Computed values

Q: What does r2SCAN meta-GGA give for orthorhombic W2Ag [Cmmm, orthorhombic]?
A: The mean atomic volume is 16.1 A^3/atom.

Task: estimate the DFT (PBE) result for cubic TiPtSi [F-43m, cubic] (-0.5% [001] uniaxial strain).
Answer: mean atomic volume 17.1 A^3/atom

Task: estimate the TPSS result for orthorhombic FeCo2NiB2 [Fmm2, orthorhombic].
Answer: mean atomic volume 8.6 A^3/atom

Task: estimate the LAK result for α-Sn [Fd-3m, cubic].
Answer: mean atomic volume 38.1 A^3/atom
Measurements on Sn (Fd-3m) find a volume of 34.19 Å³/atom (diffraction).